{"formula": "MgZnPI", "sg": "P3m1, No. 156", "case": "biaxially strained by +0.8% in the (0001) plane", "xc": "AM05", "remark": "without LO-TO splitting", "maximum zone-center phonon frequency (no LO-TO splitting) [cm⁻¹]": 392}
{"formula": "cubic double perovskite strontium nickel molybdate", "xc": "DFT-LDA", "remark": "doubtful: it includes the strain energy of another functional's geometry", "formation energy [eV/atom]": -2.60, "experiment": "Sr2NiMoO6 (I4/m): formation enthalpy -2418 kJ/mol (powder, 298.15 K, drop solution calorimetry)"}
{"formula": "Sc₂MnSiN₄", "sg": "P6̄m2, No. 187", "xc": "GGA-PBEsol", "average volume per atom [Å^3/atom]": 11.4}
{"formula": "FeAs2", "sg": "Pnnm", "xc": "r²SCAN", "calculated minimum direct band gap [eV]": 0.654}
{"formula": "Cu₂ZnZrSe₄", "sg": "I4̄2m, No. 121", "xc": "r²SCAN", "CBM effective mass [mₑ]": 0.63}
{"formula": "sodium bismuth sulfide", "sg": "R3̄m, No. 166", "case": "biaxially strained by -1.6% in the (0001) plane", "xc": "GGA-PBEsol", "a-axis length [Å]": 3.949, "lattice parameter c [Å]": 20.45, "mass density [g/cm³]": 5.341, "average nearest-neighbour interatomic distance [Å]": 2.826, "distance from sulfur to the closest atom in its first coordination shell [Å]": 2.805, "longest center-to-vertex distance in the S coordination polyhedron [Å]": 2.889}
{"formula": "lanthanum aluminate", "sg": "Imma, No. 74", "xc": "SevenNet-0 (machine-learned potential)", "average volume per atom [Å^3/atom]": 11.1, "experiment": "LaAlO3 (Pm-3m): volume 11.08 Å³/atom (diffraction)"}
{"formula": "BiSbSeTe₂", "case": "sheet", "xc": "SCAN", "calculated minimum direct band gap [eV]": 1.129}